Calculated properties

Rb3BrI2 [P4/mmm], on the lattice of Cs3BrI2; PET-OMAD-S (machine-learned potential); softest optical mode frequency at q = 0 (negative if unstable): 17.01 cm⁻¹
BAl2As2Sb [P3m1]; PET-OMat-S (machine-learned potential); softest optical mode frequency at q = 0 (negative if unstable): 55.65 cm⁻¹
Al2NP [P3m1]; PBEsol; softest optical mode frequency at q = 0 (negative if unstable): 144.3 cm⁻¹
NaO3Br [P213]; PBEsol; softest optical mode frequency at q = 0 (negative if unstable): 68.65 cm⁻¹; ⟨ε∞⟩: 2.906; directionally averaged long-wavelength refractive index: 1.705; refractive index difference ne − no: 0.000 [observed: refractive index 1.617 (single crystal, at 589 nm, 298 K)]
TiCdP2 [R3m]; PET-OMAD-S (machine-learned potential); softest optical mode frequency at q = 0 (negative if unstable): 68.11 cm⁻¹
CGeSi14 [P-42m]; PET-MAD-S 1.6 (machine-learned potential); softest optical mode frequency at q = 0 (negative if unstable): 118.4 cm⁻¹
CdI2-type SnSe2, uniaxial [11-20] strain of +1%; MACE-MPA-0+D3(BJ) (machine-learned potential); softest optical mode frequency at q = 0 (negative if unstable): 116.1 cm⁻¹
β-Si3N4 [P63/m], at p = 10 GPa; PBEsol; softest optical mode frequency at q = 0 (negative if unstable): 165.3 cm⁻¹; ⟨ε∞⟩: 4.257 [observed: Si3N4 (P63/m) at ambient pressure: electronic permittivity 4]
ReO3 [P6322], +3% biaxial strain in the (0001) plane; PBEsol; softest optical mode frequency at q = 0 (negative if unstable): 206.8 cm⁻¹
GaInSSe, two-dimensional (2D) nanosheet, biaxially strained in plane by +1.5%; SCAN; softest optical mode frequency at q = 0 (negative if unstable): 51.81 cm⁻¹
Cu2InSb [P-6m2]; SevenNet-0 (machine-learned potential); softest optical mode frequency at q = 0 (negative if unstable): 76.12 cm⁻¹
NiCoSi4 [P4/mmm]; LDA; softest optical mode frequency at q = 0 (negative if unstable): 187.3 cm⁻¹
InAsO4 [P3121]; MACE-MPA-0 (machine-learned potential); softest optical mode frequency at q = 0 (negative if unstable): 30.26 cm⁻¹
SrPBr [I4mm]; MACE-MPA-0 (machine-learned potential); softest optical mode frequency at q = 0 (negative if unstable): 49.49 cm⁻¹
Ir2Si [P63/mmc], at p = 5 GPa; MACE-MPA-0 (machine-learned potential); softest optical mode frequency at q = 0 (negative if unstable): -179.0 cm⁻¹
Al6Cu4CoRu [P2/m]; SevenNet-0 (machine-learned potential); softest optical mode frequency at q = 0 (negative if unstable): -59.58 cm⁻¹